crystal & symmetry & system & method & remark & result & measured \\
\hline
BaO6SrTi2 & Imm2, orthorhombic & - & PBE & - & volume 12.9 A^3/atom & - \\
Na2O4S-V & - & under biaxial strain of +1.5% in the (001) plane & PBEsol & - & conduction-band effective mass 0.53 m0 & - \\
AlMn2Nb & Fm-3m, cubic & - & PBE & - & crystallographic density Dx 7.088 g cm⁻³; mean nearest-neighbour (NN) spacing 2.595 Å; lattice parameter a 5.994 Å; avg. NN distance at the Nb site (8 neighbors) 2.595 Å & - \\
3C-GaP & - & - & GW (G₀W₀@LDA) & - & calculated minimum direct energy gap 2.851 eV & smallest direct gap 2.78 eV (zincblende, 300 K) \\
AlN4Sc2Y & P1, triclinic & P1 configuration, 58% heteroatomic pairs & PBEsol & - & heat of formation -1.68 eV per atom & - \\
CdCs2O6Se2 & R-3m, rhombohedral & - & LDA & doubtful & harmonic mean of the directional hole effective masses 1.794 m0 & - \\
MoS4Ti & P-6m2, hexagonal & +3% biaxial strain in (0001), no Poisson relaxation & r²SCAN+D3(BJ) & - & mean nearest-neighbour (NN) spacing 2.442 Å; shortest Ti nearest-neighbour distance 2.439 Å; first-shell Ti bond distance (max.) 2.439 Å & - \\
CsCoCl3 & P63/mmc & spins ferromagnetic & PBE & - & heat of formation -1.23 eV per atom & - \\
CdCuEuPd & F-43m, cubic & - & rSCAN & - & average vF 2.704 10⁵ m/s; highest spin moment of any atom 6.419 Bohr magnetons & - \\
AgI2In & - & 2D sheet, uniaxially strained by +0.8% along a shortest lattice vector & PBE & doubtful & harmonic mean of the directional hole effective masses 0.854 m0 & - \\
MgO3Zn2 & Cm, monoclinic & +3.6% biaxial strain in (100), no Poisson relaxation & PBEsol & - & conduction-band effective mass 0.20 m0 & - \\
AlAsInP & Pmm2, orthorhombic & -4.5% biaxial strain in (001), no Poisson relaxation & HSE06@PBE & - & calculated minimum direct energy gap 2.215 eV & - \\
spinel Cr2FeS4 & - & - & r2SCAN & - & heat of formation -0.95 eV per atom & formation enthalpy -566.8 kJ/mol (daubreelite, 298.15 K) \\
wurtzite BN & - & under biaxial strain of -1% in the (10-10) plane & GFN1-xTB (tight binding) & - & calculated band gap 9.60 eV & unstrained BN (h-BN, P63/mmc): band gap 5.97 eV (approximate) \\
AlGa2InSb4 & Pmm2, orthorhombic & - & r2SCAN & without LO-TO splitting & top zone-centre optical mode 325 cm⁻¹ & - \\
PbSSnTe & Pmm2, orthorhombic & +3% biaxial strain in (001), no Poisson relaxation & r2SCAN & - & mean nearest-neighbour (NN) spacing 2.978 Å; shortest Pb nearest-neighbour distance 3.213 Å; first-shell Pb bond distance (max.) 3.238 Å & - \\
LaSi & Cmcm, orthorhombic & - & r2SCAN & - & volume 25.9 A^3/atom & LaSi (Pnma): volume 25.16 Å³/atom (diffraction) \\
InGaTe2 & R3m & - & PBE+D3(BJ) & - & C44 12.68 GPa & - \\
GePd3 & Pm-3m, cubic & - & PET-OMat-S (machine-learned potential) & - & shear modulus (VRH average) 57.42 GPa; E_VRH 154.8 GPa; C11 222.1 GPa; C12 143.0 GPa; C44 73.76 GPa; Poisson's ratio (Hill) 0.348 & - \\
C8Si7Sn & P3m1, trigonal & - & WC & - & harmonic mean of the directional hole effective masses 0.615 m0 & - \\
Ga2Hf6Re & P-62m, hexagonal & - & r2SCAN & - & calculated band gap 0.00 eV & - \\
GeS & R3m, rhombohedral & - & PBEsol & doubtful & cell length c 9.471 Å; first-shell Ge bond distance (max.) 2.825 Å & - \\
CrK3O3 & I-43m, cubic & - & PBE+U & - & heat of formation -1.73 eV per atom & - \\
IrPdSi4Ti2 & Pm, monoclinic & uniaxial strain ∥ [010]: +1.5% & PBE & - & calculated band gap 0.00 eV & - \\